According to DFT-PBEsol, HfW2TiO8 (P2/m) has a mean atomic volume of 11.3 A^3/atom.

At the MACE-MPA-0 (machine-learned potential) level, Fe4Co3 (R-3m) shows a mean atomic volume of 11.7 A^3/atom.

At the DFT-PBE level, alpha-NaAlO2 (No. 166) (-1% [1-100] uniaxial strain) shows a mean atomic volume of 9.7 A^3/atom.

According to DFT-PBE, monoclinic PdNi7Ge7Si (No. 6) (ε_biax = +1.6% in the (001) plane) has a mean atomic volume of 14.1 A^3/atom.

According to DFT-PBEsol, tetragonal TaWRu3Co3 (No. 99) has a mean atomic volume of 12.8 A^3/atom.

At the optB88-vdW level, trigonal Ga2NP (No. 156) shows a mean atomic volume of 16.1 A^3/atom.

At the DFT (LDA) level, trigonal B2NSb (No. 156) (at a pressure of 2 GPa) shows a mean atomic volume of 12.0 A^3/atom.

At the DFT (r2SCAN) level, trigonal Y2PTe2S (No. 164) shows a mean atomic volume of 24.7 A^3/atom.

According to DFT-PBE, monoclinic La2AlLuO6 (No. 6) has a mean atomic volume of 16.8 A^3/atom.

At the DFT-PBE level, cubic VMnNiGa (No. 215) shows a mean atomic volume of 12.1 A^3/atom.

According to DFT-PBEsol, trigonal CoNiCuAl3 (No. 156) has a mean atomic volume of 11.9 A^3/atom.

According to DFT (LDA), tetragonal Ba2CdTeS6 (No. 87) (at a pressure of 1.5 GPa) has a mean atomic volume of 24.7 A^3/atom.

At the EAM (force field) level, orthorhombic AgAl (No. 59) (ε_biax = -1.2% in the (010) plane) (remark: doubtful: it relaxed to a cell whose proportions differ from the given one's by over 8%) shows a mean atomic volume of 16.6 A^3/atom. When unstrained AgAl (R-3m) is measured, the volume is 17.18 Å³/atom (diffraction).

At the optB88-vdW level, InGaS2 (P-6m2) shows a mean atomic volume of 24.7 A^3/atom.

According to DFT-PBE, orthorhombic ordered Zr0.5Hf0.5Si (No. 47) has a mean atomic volume of 18.0 A^3/atom.

According to optB88-vdW, zinc-blende GaAs (ε_biax = +3% in the (001) plane) has a mean atomic volume of 24.4 A^3/atom. In the lab, unstrained GaAs (F-43m) shows a volume of 22.59 Å³/atom (diffraction).

At the DFT-PBEsol level, laurite (RuS2) (ε_biax = -0.75% in the (001) plane) shows a mean atomic volume of 14.3 A^3/atom. Experiment gives unstrained RuS2 (Pa-3) a volume of 14.72 Å³/atom (diffraction).

At the DFT-PBE level, tetragonal perovskite PbTiO3 (remark: doubtful: it relaxed to a cell whose proportions differ from the given one's by over 8%) shows a mean atomic volume of 14.1 A^3/atom. In experiments on PbTiO3 (P4mm), the volume is 12.63 Å³/atom (diffraction).

At the DFT-PBEsol level, tetragonal Sr2Ti2Sb2OF2 (No. 139) shows a mean atomic volume of 19.1 A^3/atom.

At the DFT-PBE level, rhombohedral PbCdS2 (No. 160) (at a pressure of 4 GPa) shows a mean atomic volume of 28.0 A^3/atom.

At the PET-MAD-S 1.6 (machine-learned potential) level, Ru2HgSi (P4/mmm) (+2.4% uniaxial strain along [110]) shows a mean atomic volume of 14.7 A^3/atom.

According to PET-OMAD-S (machine-learned potential), monoclinic ordered SnGe1.5Si0.5N4 (No. 8) has a mean atomic volume of 10.7 A^3/atom.

At the DFT (r2SCAN) level, CuAu-ordered Ga0.5Al0.5N (No. 115) shows a mean atomic volume of 10.9 A^3/atom.

At the PET-OMat-S (machine-learned potential) level, L10 PtPd (ε_biax = +1.5% in the (001) plane) shows a mean atomic volume of 15.5 A^3/atom.